Simulation summary

When InAl2Sb3 (P3m1, #156) (+1% strain along the [0001] axis, no transverse cell relaxation) is calculated with SevenNet-l3i5 (machine-learned potential), the minimum optical phonon frequency ω_min at the Γ point (imaginary modes negative) is 32.63 cm⁻¹.

We ran B3LYP+D3(BJ)-ATM on GaAlAs2 (Pmn21, #31) and found that its calculated bandgap is 1.99 eV.

When Au2AgSn (P-6m2) is calculated with DFT (PBEsol) (remark: doubtful), the average v_F is 7.576 10⁵ m/s.

We ran revPBE+D3(BJ) on KAgBr3 (R3c) (remark: doubtful: it includes the strain energy of another functional's geometry) and found that its E_f is -1.06 eV/atom.

When Zr2S3Se (P3m1, #156) is calculated with HSE06@PBE, the calculated bandgap is 1.38 eV.

We ran DFT (PBE) on BaPSe3 (P21/c, #14) (uniaxial [001] strain of +1.6%) and found that its V/N is 30.2 Å^3/atom. Experimentally, unstrained BaPSe3 (P21/c) has a volume of 28.68 Å³/atom (diffraction).

When Mg5ZnO6 (P2/m, #10) is calculated with RPBE, the hole eff. mass (directional harmonic avg.) is 1.293 mₑ.

We ran DFT (r2SCAN) on cubic CaVO3 (Pm-3m) and found that its total magnetic moment per atom is 0.19 μB/atom.

We ran DFT (PBEsol) on KLaCrO4 (Cmmm, #65) (in the ferromagnetic phase) and found that its total magnetic moment per atom is 0.29 μB/atom.

We ran DFT (PBEsol) on 27R-silicon carbide (R3m, #160) (uniaxial [0001] strain of +1.5%) and found that its average lateral strain is -0.133 %.

When CZTS (Cu2ZnSnS4) (I-42m, #121) is calculated with PET-MAD-S 1.6 (machine-learned potential), the V/N is 19.9 Å^3/atom. Experiment gives Cu2ZnSnS4 (I-4) a volume of 20.02 Å³/atom (293 K, diffraction).

We ran DFT (PBEsol) on InGa4PSb4 (R3m, #160) ((10-10) in-plane biaxial strain of +1%) and found that its cell length c is 53.27 Å, its D_calc is 5.339 g/cc, its average distance from each atom to its closest neighbor is 2.610 Å, its shortest In nearest-neighbour distance is 2.551 Å, its maximum first-shell bond length around indium is 2.747 Å and its strain perpendicular to the (10-10) plane is -0.720 %.